Simulation summary

Crystal; Symmetry; Case; Functional; Remark; Result; experiment
Cr8Al3B; P422; -; r2SCAN meta-GGA; -; volume 11.9 Å³/atom; -
Cd4STe3; I-42m; -; PBEsol+D3; -; hole mass (harmonic mean over directions) 0.216 m_e; -
Ba2AuAs; R-3m; -; HSE06 hybrid DFT; doubtful: it includes the strain energy of another functional's geometry; energy of formation -1.02 eV/atom; -
ScAgO2; P6_3/mmc; pressure: 4 GPa; MS2; -; volume 13.5 Å³/atom; -
HfAuPtZn; F-43m; -; r2SCAN meta-GGA; -; energy of formation -0.68 eV/atom; -
Cd2Zn2S3Se; Cmm2; +1.2% uniaxial strain along [010]; DFT-LDA; -; "energy relative to the unstrained cell 0.633 meV/atom; uniaxial stress, positive in tension 0.823 GPa"; -
HfZrLiZn; P4mm; -; SCAN+rVV10; doubtful: it includes the strain energy of another functional's geometry; energy of formation 0.04 eV/atom; -
TlTeS; P1; +2.25% biaxial strain in the (001) plane; r2SCAN meta-GGA; -; lowest optical phonon at the zone centre (negative if imaginary) 31.40 cm⁻¹; -
Au7Sn; Fm-3m; on the lattice of Pt7Sn; LAK; -; density of states within about 0.2 eV of the Fermi level 0.262 states/eV per atom; -
ordered In0.2Ga0.8As0.4Sb0.6; Imm2; (001) in-plane biaxial strain of -1%; r2SCAN meta-GGA; doubtful: the gap is so narrow that the bands may be crossed or inverted; calculated band gap 0.13 eV; -
Al4CS4; Cmc2_1; -; HSE06 hybrid DFT; -; calculated band gap 3.54 eV; -
NaYS2 (sodium yttrium sulfide); R-3m; -; r2SCAN meta-GGA; -; volume 22.6 Å³/atom; volume = 22.49 Å³/atom (302 K, diffraction)
ordered In0.4Ga0.6P0.6As0.4; R3m; (11-20)-plane biaxial strain: +1.5%, cell clamped out of plane; r2SCAN meta-GGA; -; lowest optical phonon at the zone centre (negative if imaginary) 40.59 cm⁻¹; -
Ca4Au2SbP; P2/m; -; PET-OMat-S (machine-learned potential); -; "shear modulus (Hill average) 26.06 GPa; Young's modulus (Hill average) 66.16 GPa; Poisson's ratio (Hill average) 0.270; longitudinal speed of sound in a polycrystal 3.742 km/s; transverse speed of sound in a polycrystal 2.102 km/s; elastic Debye temperature 238.5 K"; -
ordered Sn0.875Ge0.125; Cm; pressure: 6 GPa; r2SCAN meta-GGA; -; lowest optical phonon at the zone centre (negative if imaginary) 15.61 cm⁻¹; -
NbTaSi2C4; P3m1; -2.4% uniaxial strain along [11-20]; HSE06 hybrid DFT; -; volume 12.1 Å³/atom; -